First-principles data

Task: estimate the PBEsol result for GeSb2Se2Te2 in R-3m (-1% biaxial strain in the (10-10) plane) (remark: without LO-TO splitting).
Answer: highest-frequency Γ mode without LO–TO splitting 175 cm^-1

Task: estimate the r2SCAN+rVV10 result for α-germanium selenide in Pnma, orthorhombic ((001) biaxial strain, ε = -1.5%) (remark: without LO-TO splitting).
Answer: highest-frequency Γ mode without LO–TO splitting 240 cm^-1
Experimentally, unstrained GeSe (gamma, hexagonal layered, P63mc) has a highest zone-centre phonon of 269 cm⁻¹ (Raman spectroscopy).

Q: What does rVV10 give for tin vanadium sulfide (SnVS₄) in P2/m, monoclinic (remark: without LO-TO splitting)?
A: The highest-frequency Γ mode without LO–TO splitting is 311 cm^-1.

Q: What does LDA give for B1 indium monoselenide (uniaxial strain ε = +2% along [001]) (remark: without LO-TO splitting)?
A: The highest-frequency Γ mode without LO–TO splitting is 115 cm^-1.
As measured, unstrained InSe (γ (3R), R3m) has a highest zone-centre phonon of 225 cm⁻¹ (single crystal, A1 nonpolar mode, Raman scattering).

Q: What does PBEsol give for intermetallic CuAg₈ in I4/mmm, tetragonal (remark: without LO-TO splitting)?
A: The highest-frequency Γ mode without LO–TO splitting is 169 cm^-1.

Q: What does r2SCAN+D3(BJ) give for Cd3Te2Cl2 in I213 (remark: without LO-TO splitting)?
A: The highest-frequency Γ mode without LO–TO splitting is 198 cm^-1.

Q: What does PBEsol give for Ga3AlPAs3 in R3m (-1.2% biaxial strain in the (11-20) plane) (remark: without LO-TO splitting)?
A: The highest-frequency Γ mode without LO–TO splitting is 385 cm^-1.

Q: What does PET-OMAD-S (machine-learned potential) give for intermetallic Pd₃In in Pmm2, orthorhombic (remark: without LO-TO splitting)?
A: The highest-frequency Γ mode without LO–TO splitting is 209 cm^-1.

Task: estimate the PBEsol result for intermetallic Sc₄Au₃Cd in R-3m, rhombohedral (pressure: 3 GPa) (remark: without LO-TO splitting).
Answer: highest-frequency Γ mode without LO–TO splitting 231 cm^-1

Task: estimate the PBEsol result for Ir₂Ni₂GeSi in P4mm, tetragonal (remark: without LO-TO splitting).
Answer: highest-frequency Γ mode without LO–TO splitting 437 cm^-1

Q: What does PBEsol give for zinc lanthanum nickel arsenide (ZnLaNi₂As₂) in P-3m1, trigonal (remark: without LO-TO splitting)?
A: The highest-frequency Γ mode without LO–TO splitting is 215 cm^-1.

Q: What does r²SCAN give for NiIn2 in Fm-3m (+1% biaxial strain in the (001) plane) (remark: without LO-TO splitting)?
A: The highest-frequency Γ mode without LO–TO splitting is 173 cm^-1.

Task: estimate the PET-OMat-S (machine-learned potential) result for LaPtNiGa in R3m (remark: without LO-TO splitting).
Answer: highest-frequency Γ mode without LO–TO splitting 214 cm^-1

Q: What does r²SCAN give for magnesium cadmium selenide (MgCd₂Se₃) in P6₃mc, hexagonal (remark: without LO-TO splitting)?
A: The highest-frequency Γ mode without LO–TO splitting is 311 cm^-1.

Task: estimate the HSE06 result for SrNiO₃ (strontium nickelate) in P6₃mc, hexagonal (remark: without LO-TO splitting).
Answer: highest-frequency Γ mode without LO–TO splitting 694 cm^-1

Q: What does HSE06+D3(BJ) give for Zn₂SiGeSe₆ in R3, rhombohedral (under uniaxial strain of +1.5% in the [0001] direction, other dimensions fixed) (remark: without LO-TO splitting)?
A: The highest-frequency Γ mode without LO–TO splitting is 382 cm^-1.